Computed values

Within HSEsol, BeAlGeN3 (No. 4) is found to have a mean atomic volume of 9.4 Å³/atom. Within r²SCAN, cation-ordered wurtzite Zn3WN4 is found to have a mean atomic volume of 12.2 Å³/atom. Li4BeAl6SiO8N4 (No. 31) was studied in r²SCAN+rVV10, where its mean atomic volume equals 9.7 Å³/atom. Within r²SCAN, MoSn15Ge31Si16As (No. 1) is found to have a mean atomic volume of 24.5 Å³/atom. Rh3In3Sn (No. 11) was studied in r²SCAN, where its mean atomic volume equals 18.4 Å³/atom. Within r²SCAN+rVV10, CsRh4Zn2As2 (P4/mmm) is found to have a mean atomic volume of 18.9 Å³/atom. Mg4NiRh6As6 (No. 131) was studied in r²SCAN, where its mean atomic volume equals 15.4 Å³/atom. Zr3MoSi4O16 (No. 25) was studied in r²SCAN, where its mean atomic volume equals 10.8 Å³/atom. As measured, VO(AsO4) (P21/c) has a volume of 11.92 Å³/atom (298 K, diffraction). VO(AsO4) (P4/nmm) was studied in r²SCAN+rVV10, where its mean atomic volume equals 12.2 Å³/atom. Zr5Pd5Cu2Au8 (No. 13) was studied in r²SCAN, where its mean atomic volume equals 17.0 Å³/atom. Within r²SCAN, Pt6Cu5As (Immm) is found to have a mean atomic volume of 13.8 Å³/atom. LaIn3 (No. 221) was studied in MS2, where its mean atomic volume equals 26.2 Å³/atom. Tm2Hf2O7 (P1) was studied in HSE, where its mean atomic volume equals 12.4 Å³/atom. LaNiN3 (C2/m) was studied in r²SCAN, where its mean atomic volume equals 16.0 Å³/atom. Within r²SCAN, Li3Zn4VS8 (P-4) is found to have a mean atomic volume of 19.9 Å³/atom. CuIn23Sb8S48 (Pm) was studied in HSEsol, where its mean atomic volume equals 22.7 Å³/atom. Experimentally, BaSi2O5 (C2/c) has a volume of 15.19 Å³/atom (diffraction). BaSi2O5 (No. 15) was studied in r²SCAN, where its mean atomic volume equals 15.3 Å³/atom. Zn8Ga4TaSb3N16 (No. 1) was studied in HSEsol, where its mean atomic volume equals 12.1 Å³/atom. CsSc24As20Te8 (No. 156) was studied in r²SCAN, where its mean atomic volume equals 25.5 Å³/atom. Experiment gives BiNbO4 (Pnna) a volume of 13.83 Å³/atom (diffraction). orthorhombic BiNbO4 was studied in r²SCAN, where its mean atomic volume equals 14.0 Å³/atom. Within r²SCAN, Ta2Au2C (No. 164) is found to have a mean atomic volume of 15.5 Å³/atom. Hf3In2N2 (P-3m1) was studied in r²SCAN, where its mean atomic volume equals 16.5 Å³/atom. YSc7V8O32 (I-42m) was studied in HSE, where its mean atomic volume equals 11.9 Å³/atom. Within HSE, Ag3In2(AsO4)3 (No. 167) is found to have a mean atomic volume of 15.3 Å³/atom. SnIrTe (No. 14) was studied in r²SCAN+rVV10, where its mean atomic volume equals 22.5 Å³/atom. Within HSEsol, SrLaGaZrO6 (No. 4) is found to have a mean atomic volume of 12.4 Å³/atom. Within r²SCAN, Sc4Ir3Tl2 (No. 139) is found to have a mean atomic volume of 19.5 Å³/atom. Within r²SCAN, Ir7Al6Si8 (Im-3m) is found to have a mean atomic volume of 14.9 Å³/atom. La6IrO12 (R-3) was studied in r²SCAN, where its mean atomic volume equals 16.0 Å³/atom. Within r²SCAN, MgCr2Pt9 (Cmmm) is found to have a mean atomic volume of 14.9 Å³/atom. Ti48Si15I (No. 187) (without spin polarization) was studied in r²SCAN, where its mean atomic volume equals 15.6 Å³/atom. Nb2Sb3S4 (P21/m) was studied in r²SCAN+D4, where its mean atomic volume equals 22.8 Å³/atom.